Q: What does PBE give for YHf2Zr (Pmm2) (ε_[001] = +1.2%, uniaxial)?
A: The calculated band gap is 0.00 eV.

Task: estimate the PBE result for SrCaC2O6 (Pmc21) (+2.25% biaxial strain in the (001) plane).
Answer: calculated band gap 4.79 eV

Task: estimate the HSE06 result for ordered Zr0.5Ti0.5O2 (P2/c).
Answer: calculated band gap 4.36 eV
When Zr0.5Ti0.5O2 (alloy, Pbcn) is measured, the band gap is 3.65 eV (diffuse reflectance at room temperature).

Task: estimate the GLLB-SC result for Sn2ZnF6 (Immm).
Answer: calculated band gap 5.01 eV